| formula | space group | system | theory | remark | result | measured |
|---|---|---|---|---|---|---|
| PtAsSe4 | C2/m | - | r2SCAN+rVV10 | - | maximum ρλ over the transport axes 66.1 ×10⁻¹⁶ Ω m² | - |
| cesium sodium lithium hydride (CsNa2LiH4) | Cmcm, orthorhombic | - | DFT-r2SCAN | - | energy separation ΔE to the next valence band 0.14 eV | - |
| lanthanum manganese tin carbide (La21Mn8Sn7C12) | Fm-3m, cubic | - | DFT-r2SCAN | With all its spins parallel, the crystal lies 13 meV per spin above this order in r2SCAN, which is far less than in the model. So its spins don't follow the model, and none of these values can be relied on | average spin moment per Mn atom including induced moments 2.25 μB | - |
| Ba1 Cl8 H2 Sn1 | P-1, triclinic | - | r2SCAN+rVV10 | - | energy separation ΔE to the next valence band 0.21 eV | - |
| C16H10Br2F4N6O2 | P-1, triclinic | - | r2SCAN+rVV10 | - | CBM effective mass 3.50 m_0 | - |
| HfNb2Re3 intermetallic | P4/mmm, tetragonal | - | DFT-r2SCAN | - | principal EFG component Vzz at the Hf site 0.77 ×10²¹ V/m²; asymmetry parameter of the electric field gradient at Hf 0.00; abs(CQ) for Hf 62.8 MHz; highest NQR transition frequency for Hf 13.5 MHz; principal EFG component Vzz at the Nb site -0.19 ×10²¹ V/m²; asymmetry parameter of the electric field gradient at Nb 0.00 | - |
| Sr4MgPd intermetallic | C2/c, monoclinic | - | DFT-r2SCAN | - | avg. Bader charge (Sr) 1.02 e; avg. Bader charge (Mg) -2.09 e; avg. Bader charge (Pd) -1.98 e | - |
| rubidium plutonium sulfide (Rb2PuS3) | C2/m, monoclinic | - | r2SCAN+rVV10 | - | formation energy from the elements -1.69 eV/atom | - |
| Na2LiScF6 | P21/c | - | r2SCAN shifted to the HSE06 gap | - | direct-transition absorption onset at α = 1 × 10⁴ cm⁻¹ 9.72 eV; theoretical energy difference ΔE (absorption onset minus band gap) 0.01 eV; direct-transition absorption onset at α = 10 × 10⁴ cm⁻¹ 9.76 eV; linear absorption coefficient (direct transitions, 589 nm) 0.00 per μm; η_max of an ideal 0.5 μm thick solar cell (direct transitions only) 0.0 % | - |
| cesium plutonium vanadium iodide (CsPuVI6) | P312, trigonal | - | r2SCAN+U | - | abs(CQ) for V 0.245 MHz; highest NQR transition frequency for V 0.049 MHz; principal EFG component Vzz at the I site -19.2 ×10²¹ V/m²; asymmetry parameter of the electric field gradient at I 0.44; abs(CQ) for I 320 MHz; highest NQR transition frequency for I 92.6 MHz | - |
| NiIrGa2 intermetallic | P4/mmm, tetragonal | - | DFT-r2SCAN | - | occupation n_3d per Ni atom 8.9; occupied Ni 3d band centre relative to EF -2.25 eV; occupation n_5d per Ir atom 8.1; occupied Ir 5d band centre relative to EF -3.48 eV; occupation n_4s per Ga atom 1.0; occupied Ga 4s band centre relative to EF -8.32 eV | - |
| La2CuSn3 | Cm | - | DFT-r2SCAN | - | occupation n_5s per Sn atom 1.4; occupied Sn 5s band centre relative to EF -7.45 eV; occupation n_5p per Sn atom 2.7; occupied Sn 5p band centre relative to EF -2.50 eV | - |
| nickel zinc arsenide (Ni8Zn2As) | Immm, orthorhombic | - | DFT-r2SCAN | - | mean atomic volume 11.6 A^3/atom | - |
| TlFeCrS3 | P21/m | - | DFT-r2SCAN | - | net magnetization 0.17 μ_B/atom | - |
| V12WSn3 intermetallic | Pmmm, orthorhombic | Mössbauer hyperfine parameters of 119Sn | DFT-r2SCAN | - | mean isomer shift δ with respect to CaSnO3 or SnO2 1.46 mm/s | - |
| Ca2Ni2Al | C2/c | - | DFT-r2SCAN | - | small-sphere absorption in water over the 400–700 nm range 22 μm²/μm³; small-sphere absorption in water over the 700–1350 nm range 5.1 μm²/μm³ | - |
| zirconium copper carbide (Zr4CuC2) | Cmcm, orthorhombic | - | DFT-r2SCAN | - | interband ε2 at 0.5 eV 57; interband ε2 at 0.75 eV 38; interband ε2 at 1 eV 31; interband ε2 at 1.25 eV 25; interband ε2 at 1.5 eV 20; interband ε2 at 2 eV 11 | - |
| Zr3Pt3ZnIn2 | Amm2 | - | DFT-r2SCAN | - | occupation n_5s per In atom 1.2; occupied In 5s band centre relative to EF -6.33 eV; occupation n_5p per In atom 2.5; occupied In 5p band centre relative to EF -3.06 eV | - |
| strontium palladium gold germanide (Sr2PdAu4Ge3) | P-4m2, tetragonal | - | DFT-r2SCAN | - | mean atomic volume 21.4 A^3/atom | - |
| La3NiRh2Sn3 | P-62m | - | DFT-r2SCAN | metallic, and in good metals electrons carry most of the heat | ratio of bulk modulus to shear modulus 2.36; longitudinal sound velocity 4.20 km s⁻¹; transverse elastic wave velocity vt 2.19 km s⁻¹; average sound velocity 2.45 km s⁻¹; θD 258 K; κL,min 0.60 W/mK | - |
| neptunium iridium phosphide (NpIr5P2) | Immm, orthorhombic | - | DFT-r2SCAN | - | plasma frequency 2.61 eV; root mean square (RMS) electron velocity on the Fermi surface 3.79 ×10⁵ m/s; product of resistivity and mean free path 29.2 ×10⁻¹⁶ Ω m²; ωp,min 1.80 eV; max. plasma freq. 3.28 eV; resistivity scaling figure of merit ρλ for the best axis 19.7 ×10⁻¹⁶ Ω m² | - |
| C5H4N2O2 | Pnma, orthorhombic | - | r2SCAN+rVV10 shifted to the HSE06 gap | - | RI (long-wavelength limit) 1.74; high-frequency dielectric constant 3.04; real part of the complex refractive index at 589 nm 1.78; Δn(λ → ∞) 0.420; birefringence value (Δn) at λ = 589 nm 0.461; Abbe number 26 | - |
| Pd5Cu4Ag | P4/mmm | - | DFT-r2SCAN | - | maximum ρλ over the transport axes 16.2 ×10⁻¹⁶ Ω m² | - |
| FeCo3 intermetallic | P-1, triclinic | - | DFT-r2SCAN | - | formation energy from the elements -0.09 eV/atom | - |
| strontium molybdenum selenide (SrMo6Se8) | R-3, rhombohedral | - | DFT-r2SCAN | - | interband ε2 at 3 eV 12; interband ε2 at 5 eV 12 | - |
| zinc phosphide (Zn7P10) | Fdd2, orthorhombic | - | DFT-r2SCAN | - | energy separation ΔE to the next valence band 0.04 eV | - |
| CrRh4Al3 intermetallic | Pmmm, orthorhombic | - | DFT-r2SCAN | - | mean Bader basin volume V_Bader of Cr 9.9 Å^3; mean Bader basin volume V_Bader of Rh 20.4 Å^3; mean Bader basin volume V_Bader of Al 5.2 Å^3 | - |
| BaCu3Sb2 | C2/m | - | DFT-r2SCAN | - | plasma frequency 3.04 eV; root mean square (RMS) electron velocity on the Fermi surface 5.40 ×10⁵ m/s; product of resistivity and mean free path 30.1 ×10⁻¹⁶ Ω m²; ωp,min 1.91 eV; max. plasma freq. 3.94 eV; resistivity scaling figure of merit ρλ for the best axis 19.0 ×10⁻¹⁶ Ω m² | - |
| lanthanum rhodium gallium silicide (LaRh2GaSi) | I4mm, tetragonal | - | DFT-r2SCAN | - | reflectance at 450 nm 50 %; reflectance at 550 nm 43 %; reflectance at 633 nm 49 %; reflectance at 650 nm 49 % | - |
| Mg2Ir3In | Cmmm | - | DFT-r2SCAN | - | maximum ρλ over the transport axes 10.6 ×10⁻¹⁶ Ω m² | - |
| Y2Ni2Au intermetallic | P4/mbm, tetragonal | - | DFT-r2SCAN | - | electronic DOS at the Fermi energy 0.73 per eV per atom | - |
| HoTl3 | Pm-3m | - | DFT-r2SCAN | - | mean atomic volume 26.1 A^3/atom | volume = 25.40 Å³/atom (diffraction) |